Substitutional vanadium on the Nb site (site 2 of 2) in NbIr (space group #51) (site fraction 1/12) was studied in PBEsol, where its density of states within about 0.4 eV of the Fermi level equals 0.866 states/eV per atom.

Within HSE06, an ultrathin sheet of 2H-tungsten(IV) telluride (N = 2 layers) is found to have a calculated band gap of 1.4 eV. As measured, WTe2 (6-layer polytype, Pmn21) has a band gap of 0.03 eV (film, doped, 2 layers, 10 K, ARPES).

Within PBEsol, substitutional Nb on the Hf site in Hf2TiCN2 (space group #164) (site fraction 1/8) is found to have a density of states within about 0.4 eV of the Fermi level of 0.339 states/eV per atom.

Within r²SCAN+D3(BJ), KAgF5 (space group #12) is found to have a density of states within about 0.2 eV of the Fermi level of 0.071 states/eV per atom.

Substitutional In on the Si site in MnFeSi2 (space group #225) (site fraction 1/16) was studied in PBEsol (remark: doubtful), where its net spin moment of the cell equals 2.341 μB and its largest spin moment on one atom equals 0.202 μB.

Substitutional Mn on the In site in Nb3In (space group #223) (site fraction 1/8) was studied in HSE06 (remark: doubtful: a missing or small moment may come from starting with too little spin, or none), where its substitution energy equals 2.0 eV.

Within vdW-DF-C09, a neutral Au vacancy in AuAg (space group P-3m1) (36-atom cell) (remark: doubtful) is found to have a density of states within about 0.4 eV of the Fermi level of 0.321 states/eV per atom.

Within r²SCAN+SOC, substitutional Cu on the Au site in Nb3Au2 (space group #139) (site fraction 1/10) is found to have a density of states within about 0.4 eV of the Fermi level of 0.619 states/eV per atom.

A neutral Pt vacancy defect (site 2 of 3) in Pt5AgZn6 (space group #65) (36-site supercell, all Δμ = 0 relative to the elemental phases) was studied in r2SCAN, where its formation energy equals 1.5 eV.

The (100) surface of Ag3In (space group I4/mmm) (6.2 Å film) was studied in PBEsol, where its density of states within about 0.2 eV of the Fermi level equals 0.333 states/eV per atom.

Ru4Co4NiRh3 (space group #42) was studied in MACE-MPA-0 (machine-learned potential), where its bulk modulus equals 252 GPa.

Cu substituting for Mo in D019 MoCo3 (space group P63/mmc) (16.7% Cu) was studied in PBEsol, where its density of states within about 0.4 eV of the Fermi level equals 1.097 states/eV per atom, its spin polarisation near the Fermi level equals -17.40 %, its net spin moment of the cell equals 9.706 μB and its largest spin moment on one atom equals 0.825 μB.

Within LDA, a (11-20) slab of Al4N2PAs (space group #156) (t_film = 5.3 Å) (remark: doubtful: it includes the strain energy of another functional's geometry) is found to have a surface energy of 0.8 J/m2.

Within vdW-DF2, a (010) slab of CdZn4Se2Te3 (space group #8) (t_film = 6.3 Å) (remark: doubtful: it includes the strain energy of another functional's geometry) is found to have a surface energy of 0.3 J/m2.

Substitutional N on the O site (5-fold site) in Na2UO4 (sodium monouranate) (space group #55) (N doping level: 12.5%) was studied in HSE03 (remark: doubtful), where its net spin moment of the cell equals 1 μB.

Within r2SCAN, WMo3N2 (space group #115) is found to have a density of states within about 0.4 eV of the Fermi level of 0.614 states/eV per atom.

Within PBEsol, a neutral O vacancy defect (next to 2 Ti) in CaTi2IrO8 (space group #65) (24-atom supercell) is found to have a density of states within about 0.4 eV of the Fermi level of 0.402 states/eV per atom.

Within BEEF-vdW, a (11-20) slab of Sb4Te3 (space group #166) (t_film = 4.3 Å) is found to have a surface energy of 0.3 J/m2.

Within PBEsol, the neutral H interstitial in Ta6CoSn2 (space group #157) (27-atom supercell) is found to have a density of states within about 0.4 eV of the Fermi level of 0.646 states/eV per atom.

NaLi2Ca6N3Se3 (space group #12) was studied in PET-OMAD-S (machine-learned potential), where its shear modulus (Hill average) equals 48.25 GPa, its Young's modulus (Hill average) equals 113.6 GPa, its highest zone-centre vibration of the computed cell equals 585.8 cm⁻¹, its energy of mixing from LiCa2NSe and NaCa2NSe in the P4/mmm structure equals -2.212 meV/atom, its Poisson's ratio (Hill average) equals 0.177 and its longitudinal speed of sound in a polycrystal equals 6.090 km/s.

Substitutional Sn on the Bi site in FeBi2 (space group #140) (site fraction 1/16) was studied in PBEsol, where its density of states within about 0.4 eV of the Fermi level equals 0.910 states/eV per atom, its spin polarisation near the Fermi level equals -53.84 % and its largest spin moment on one atom equals 2.467 μB.

Within r2SCAN, a neutral Ta vacancy defect in TaW3N4 (space group #25) (32-site supercell, all Δμ = 0 relative to the elemental phases) is found to have a formation energy of 0.2 eV.

Within MACE-MPA-0 (machine-learned potential), Y6Bi2SbO6 (space group #69) is found to have a formation energy of -2.8 eV/atom.

Pd3PtTe6 (space group Cm) was studied in PBEsol, where its density equals 9.191 g/cm³, its mean distance to the nearest neighbour equals 2.656 Å, its mean distance from Pt to its 6 nearest neighbours equals 2.655 Å and its mean distance from Pd to its 6 nearest neighbours equals 2.678 Å.

Within HSE06, a (100) slab of Pb3O4 (trilead tetraoxide) (space group #55) (t_film = 13.6 Å) is found to have a calculated smallest direct gap of 2.614 eV.

A slab model of the (010) surface of AlCu (~8 Å thick, indexed on the ordered crystal's axes) was studied in MS0 (remark: doubtful), where its density of states within about 0.2 eV of the Fermi level equals 0.375 states/eV per atom.

A sheet of Nb2Mo2O11 (space group R-3m) (1 layer) was studied in rVV10, where its ionization energy equals 8.8 eV.

A neutral Hf vacancy (12-fold site) in Hf6FeNi (space group C2/m) (32-atom cell, from the pure elements) was studied in r²SCAN+rVV10, where its formation energy equals 3.0 eV.

Within optPBE-vdW, a neutral Co vacancy defect in YMnCo4 (space group #216) (24-atom supercell) (remark: doubtful) is found to have a net spin moment of the cell of 35.82 μB.

Nb4W3C3N4 (space group P3m1) was studied in PBEsol, where its density of states within about 0.4 eV of the Fermi level equals 0.194 states/eV per atom, its shear modulus (Hill average) equals 234.7 GPa, its Young's modulus (Hill average) equals 577.2 GPa, its elastic constant C11 equals 642.8 GPa, its elastic constant C12 equals 221.6 GPa and its elastic constant C13 equals 160.3 GPa.

Within PET-OMat-S (machine-learned potential), substitutional Sn on the Sb site in Sr2ScSbO6 (space group #12) (site fraction 1/4) is found to have a substitution energy of 1.0 eV.

Within r2SCAN, a (110) slab of Fe4CoPt2Ni (space group #99) (t_film = 7.5 Å) is found to have a surface energy of 2.3 J/m2.